tetragonal HfNbO₄ [I4̄m2] | PBEsol+DMFT | maximum long-time d-shell magnetic moment in the paramagnetic phase 0.612 μ_B | max. instantaneous d moment 1.486 μ_B | QP mass enhancement 1.785
orthorhombic Ba₂CuO₃ [Immm], (001) in-plane biaxial strain of -2.4%, no out-of-plane cell relaxation | DFT (LDA) | mean density of states in a window of roughly ±0.2 eV centred on EF 0.117 states/eV per atom
tetragonal Sc₂ZnSb₄ [P4̄m2], under biaxial strain of -0.8% in the (001) plane | DFT (r2SCAN) | volume 24 Å^3/atom
rhombohedral SnBiAs₂ [R3m] | rVV10 (remark: without LO-TO splitting) | highest phonon wavenumber at q = 0 (without LO–TO splitting) 171 cm-1
Cs3Tl2GaO6 [C2/m], +1.5% biaxial strain in the (010) plane, other dimensions held | DFT (r2SCAN) | E_strain 3.987 meV per atom | average in-plane stress (tensile positive) 2.607 GPa
W4SiC [P4/mcc] | DFT (PBEsol) | volume 13 Å^3/atom
hexagonal chromium(II) sulfide (CrS) [P6₃/mmc] | r2SCAN+rVV10 (remark: not the ground state; doubtful) | mean Fermi velocity ⟨vF⟩ 2.889 10⁵ m/s
tetragonal lithium nickel oxide (LiNiO₂) [I4₁/amd] | hybrid DFT (HSE06) | calculated bandgap energy 0.0 eV; vs experiment: LiNiO2 (R-3m): band gap = 0.4 eV (powder)
monoclinic NaPbCoH₆ [Cm] | MACE-MPA-0 (machine-learned potential) (remark: doubtful: it relaxed to a cell whose proportions differ from the given one's by over 8%) | volume 13 Å^3/atom
orthorhombic Ti₂VReS₈ [Imm2] | r2SCAN+D3(BJ) | volume 18 Å^3/atom
Pb2GeO4 [I4/mmm] | hybrid DFT (HSE06) | strong-absorption edge at α = 10 × 10⁴ cm⁻¹ 3.545 eV | reflectivity R(λ = 589 nm) 18.77 % | optical constant n at 589 nm 2.529 | optical constant k at λ = 589 nm 0.000 | optical constant n at 193 nm 2.738 | optical constant k at λ = 193 nm 1.169
cubic Rb₃MnH₆ [Fm3̄m] | BLYP | mean density of states in a window of roughly ±0.2 eV centred on EF 0.743 states/eV per atom | spin polarisation in the vicinity of the Fermi level -99.98 % | maximum site-projected spin moment 2.127 μ_B
monoclinic TaNi₃ | DFT (r2SCAN) | cell length a 4.502 angstrom | lattice parameter b 5.078 angstrom | unit cell dimension c 8.570 angstrom | theoretical density 12.32 g/cm^3 | average nearest-neighbor distance 2.526 angstrom | conventional unit cell angle β 100.8 deg; vs experiment: a = 4.532, b = 5.125, c = 8.632 Å (quoted cell, on the paper's own axes)
tetragonal Hf₅Te₄ [I4/m], under biaxial strain of +1% in the (001) plane | DFT (r2SCAN) | cell length a 10.81 angstrom | unit cell dimension c 3.739 angstrom | theoretical density 10.66 g/cm^3 | average nearest-neighbor distance 2.925 angstrom | shortest bond length from Te to its first coordination sphere 2.902 angstrom | longest Te–neighbour distance in the first coordination sphere 3.111 angstrom
trigonal potassium hexafluoroplatinate(IV) (K₂PtF₆) [P3̄m1] | DFT (LDA) | calculated smallest valence-to-conduction band gap at the same k-point 2.436 eV
trigonal Mg₂Al₂Se₅ [P3̄m1] | HSE06+D3 | calculated smallest valence-to-conduction band gap at the same k-point 2.214 eV | reciprocal of the direction-averaged inverse hole effective mass 0.663 mₑ